DFT results

With HSE06, we obtain for monoclinic LiAlGeSi6As2 in P21/m a theoretical minimum direct energy gap of 0.94 eV.
With HSE06, we obtain for tetragonal NbF4 (niobium(IV) fluoride) in I4/mmm a theoretical minimum direct energy gap of 2.65 eV.
Calculations on cubic SnSe (stannous selenide) in P213 with r2SCAN yield a theoretical minimum direct energy gap of 0.71 eV. Measurements on SnSe (orthorhombic, Pnma) find a smallest direct gap of 1.2 eV (300 K).
Calculations on trigonal BaSnTeO6 in P312 with HSE06 yield a theoretical minimum direct energy gap of 4.65 eV and a theoretical band-gap energy (incl. SOC) of 4.56 eV.
Calculations on monoclinic RbScTiV2O8 in Cm with r2SCAN+U yield a theoretical minimum direct energy gap of 1.32 eV.
Calculations on tetragonal Ca3Bi2O8 in I41/a with HSE06 yield a theoretical minimum direct energy gap of 2.19 eV.
With HSE06, we obtain for cubic BN (boron nitride) in F-43m a theoretical minimum direct energy gap of 10.65 eV, a volumetric mass density of 3.54 g/cm³ and an E_compound − E_competing phases of 41 meV per atom. Experimentally, BN (F-43m) has a density of 3.48 g/cm³ (cubic (β)). Experimentally, BN (hexagonal (layered), P63/mmc) has a smallest direct gap of 6.42 eV (film, 300 K, photocurrent excitation spectroscopy).
With HSEsol, we obtain for tetragonal In2AlAs3 in I-4m2 a theoretical minimum direct energy gap of 1.13 eV, a theoretical band-gap energy (incl. SOC) of 1.01 eV, a volumetric mass density of 5.17 g/cm³ and an E_compound − E_competing phases of 12 meV per atom.
With HSE06, we obtain for Sr3Ta2O8 in C2/c a theoretical minimum direct energy gap of 5.62 eV and a theoretical band-gap energy (incl. SOC) of 5.60 eV.
Calculations on orthorhombic GaGe8As in Imm2 with HSE06 yield a theoretical minimum direct energy gap of 0.68 eV, a volumetric mass density of 5.23 g/cm³ and an E_compound − E_competing phases of 35 meV per atom.
Calculations on hexagonal Cd4Se3S in P63mc with HSE06 yield a theoretical minimum direct energy gap of 1.68 eV.
With PBEsol, we obtain for tetragonal GeSeS in I-42d a theoretical minimum direct energy gap of 2.08 eV.